First-principles data

AsOF$_3$ (P1) by r2SCAN+rVV10 -> ∂E$_g$/∂p -99.2 meV/GPa, calculated hydrostatic deformation potential of the gap (dE_g/dlnV) 1.51 eV, calculated V(∂E$_g$^dir/∂V) 1.51 eV, K 15.2 GPa
Y$_5$MgS$_6$ (C2/m) by r2SCAN meta-GGA -> interband ε$_2$ at 3 eV 1.1, interband ε$_2$ at 5 eV 3.4
CrB2 (P63/mmc) by r2SCAN meta-GGA -> average volume per atom 7.8 A^3/atom [experimental value: CrB2 (P6/mmm): volume 7.82 Å³/atom (diffraction)]
Ti$_2$GeSi$_3$ (C222$_1$) by r2SCAN meta-GGA -> unscreened Drude ħω_p 5.15 eV, minimum unscreened plasma energy over polarizations 4.93 eV, lowest bulk plasmon energy 19.29 eV, total solar absorptance of an opaque surface 45 %, T$_{vis}$ of a 10 nm film 23 %, width of the photon-energy range with hyperbolic dispersion 0.00 eV
CaMg$_8$Ir$_4$ (I4/mmm) by r2SCAN meta-GGA -> stiffness matrix element C$_{11}$ 174 GPa, stiffness matrix element C$_{12}$ 35.2 GPa, stiffness matrix element C$_{13}$ 61.4 GPa, stiffness matrix element C$_{33}$ 177 GPa, stiffness matrix element C$_{44}$ 30.3 GPa, stiffness matrix element C$_{66}$ 29.9 GPa
Ba2CuAgAs2 (P-6m2) by r2SCAN + spin-orbit coupling -> valence-band spin splitting 0.00 meV, conduction-electron spin splitting 0.00 meV
BaAuScSe$_2$S (Cmcm) by r2SCAN meta-GGA -> effective electron mass in the a direction 0.50 m_0, electron effective mass along the c axis 1.9 m_0, b-axis electron effective mass 2.1 m_0
CoMnAlO$_4$ (P4$_1$22) by r2SCAN+U -> B/G ratio 2.52, longitudinal sound velocity 7.84 km s⁻¹, S-wave velocity V$_S$ 3.99 km s⁻¹, average speed of sound 4.47 km s⁻¹, Debye temperature θ$_D$ 621 K, lower limit of lattice thermal conductivity 1.9 W m-1 K-1
LaAuZnGe$_2$ (I-4m2) by r2SCAN meta-GGA -> mean Bader atomic volume of lanthanum 22.6 Å³, mean Bader atomic volume of gold 23.5 Å³, mean Bader atomic volume of zinc 15.2 Å³, mean Bader atomic volume of germanium 20.1 Å³
Ba2PoF2 (I4/mmm) by r2SCAN shifted to the HSE06 gap + spin-orbit coupling -> calculated onset energy in excess of the band gap E$_g$ 0.21 eV, E$_{onset}$ (direct absorption, α = 10/μm) 3.27 eV, α$_{dir}$(589 nm) 0.00 per μm, photovoltaic efficiency limit of a 0.5 μm film from direct optical transitions 13.6 %
TmAsS (Pnma) by r2SCAN meta-GGA -> absorption cross section per particle volume (C$_{abs}$/V) for a small sphere immersed in water, 400 to 700 nm 17 μm²/μm³, absorption cross section per particle volume (C$_{abs}$/V) for a small sphere immersed in water, 700 to 1350 nm 3.1 μm²/μm³
CsCaCrCl$_6$ (P312) by r2SCAN+U+rVV10 -> net spin moment 0.33 μB per atom